{"compound": "Ni7Ta", "space_group": "Fm-3m, cubic", "method": "GGA-PBEsol", "volume per atom [Å^3/atom]": 11.2}
{"compound": "C10H2I2O2S2", "space_group": "P2_1/c, monoclinic", "system": "pressure: 6 GPa", "method": "HSE06+D3(BJ)", "volume per atom [Å^3/atom]": 12.7, "lab value": "C10H2I2O2S2 (P21/c) at ambient pressure: volume = 16.37 Å³/atom (93 K, diffraction)"}